DFT results

At the HSE06@PBE level, YTaO$_{4}$ [P-4m2, No. 115] shows a calculated smallest direct gap of 4.771 eV. In experiments on YTaO4 (C2/c), the band gap is 5.0 eV (transmittance).

According to LDA, Li$_{2}$TaNbO$_{6}$ [P4/mmm, No. 123] has a mean electron effective mass of 0.38 electron masses.

According to MACE-MPA-0 (machine-learned potential), Cu$_{2}$CoPtAl$_{4}$ [Cmmm, No. 65] (+2% biaxial strain parallel to (100)) (remark: doubtful: it relaxed to a cell whose proportions differ from the given one's by over 8%) has an energy relative to the unstrained cell of 2.284 meV/atom and a mean in-plane stress, positive in tension of 1.370 GPa.

According to HSE06@PBE, Cs$_{2}$PbSnI$_{6}$ [Pmc2$_{1}$, No. 26] (+0.75% biaxial strain parallel to (001)) has a calculated smallest direct gap of 2.778 eV. In the lab, Cs2PbSnI6 (alloy, Pnma) shows a band gap of 1.35 eV (film, optical absorption onset).

At the PBEsol level, Mg2CdZnS4 [P4mm] (at 3 GPa) shows a calculated band gap of 0.60 eV.

According to PET-OMat-S (machine-learned potential), CdGa$_{2}$S$_{4}$ [Cccm, No. 66] has a lowest optical phonon at the zone centre (negative if imaginary) of -61.21 cm⁻¹.

At the r²SCAN level, In$_{2}$GaAs$_{3}$ [P3m1, No. 156] shows a shear modulus (Hill average) of 32.28 GPa, a Young's modulus (Hill average) of 82.24 GPa, an elastic constant C11 of 107.9 GPa, an elastic constant C12 of 38.44 GPa, an elastic constant C13 of 32.73 GPa and an elastic constant C33 of 121.8 GPa.

At the PBE level, NbTi$_{2}$Si$_{6}$ [C222, No. 21] (uniaxially strained by +0.75% along [010]) shows a density of states within about 0.2 eV of the Fermi level of 0.311 states/eV per atom, an energy relative to the unstrained cell of 0.734 meV/atom and a uniaxial stress, positive in tension of 2.390 GPa.

According to PBE, La$_{2}$SO$_{6}$ [C2/c, No. 15] (+0.8% biaxial strain parallel to (010)) has a mean electron effective mass of 2.12 electron masses.

At the PBE level, TiNbO$_{4}$ [P-4m2, No. 115] (external pressure of 6 GPa) shows a net magnetic moment of 0.15 μB per atom.

According to PBE+D3(BJ), Na$_{2}$KSe$_{3}$ [Amm2, No. 38] (remark: doubtful: the gap is so narrow that the bands may be inverted) has a hole mass (harmonic mean over directions) of 1.157 m_e.

According to PBE, TaSbS$_{5}$ [I4mm, No. 107] has a volume of 34.6 Å³ per atom.

According to PBE, Na$_{2}$Hf$_{2}$O$_{5}$ [P4/mmm, No. 123] has a formation energy of -2.76 eV per atom.

At the PBE level, HfZr$_{2}$TiO$_{8}$ [Cmmm, No. 65] (-2% biaxial strain parallel to (001)) shows a static dielectric constant of 79.3.

According to PBE, an isolated sheet of BiSb$_{3}$S$_{6}$ has a formation energy of -0.23 eV per atom.

According to PBE+D3(BJ), Ba$_{2}$N [R-3m, No. 166] has a density of states within about 0.2 eV of the Fermi level of 0.643 states/eV per atom and a mean Fermi velocity of 2.777 10⁵ m/s.